Calculated properties

VSi2 (#139) / r²SCAN / enthalpy of formation -0.39 eV per atom; vs lab value: VSi2 (P6422): formation enthalpy = -112.4 kJ/mol (powder, high-temperature calorimetry)
Sc13S16 (#166) / r²SCAN / G 46 GPa / elastic modulus 114 GPa
Mg38GeO40 (#87) / HSE06 / theoretical density 3.66 g/cm^3 / energy relative to the most stable decomposition products 17 meV per atom
Mo2W4Y5O26 (#2) / r2SCAN+U (remark: the magnetic order is undecided) / largest atom-resolved magnetic moment 0.67 μB / saturation magnetisation μ_0M_s 0.02 T / energetic preference for ferromagnetism over the lowest-lying alternative ordering 0.0 meV per magnetic atom
CdYCsS3 (#63) / HSE06 / calculated Eg (direct) 3.84 eV
Sn4Zr5O15 (#2) / HSE06 / calculated Eg (direct) 1.44 eV
KSiAsTe (#29) / r²SCAN / G 14 GPa / elastic modulus 35 GPa
Zn30OTe24S5 (Cm) / HSEsol / calculated fundamental gap including spin–orbit effects 1.28 eV / theoretical density 5.62 g/cm^3 / energy relative to the most stable decomposition products 50 meV per atom
Sn3Ac(101) surface (#139) / r²SCAN / surface energy σ 0.56 J m-2
Rb6PbBr8 (R-3) / HSE06 / calculated Eg (direct) 4.99 eV / calculated fundamental gap including spin–orbit effects 4.10 eV
Tl2O(0001) surface (#194) / r2SCAN+rVV10 / surface energy σ 0.19 J m-2
IrZrSb (#216) / r²SCAN / net magnetization 0.00 μB/atom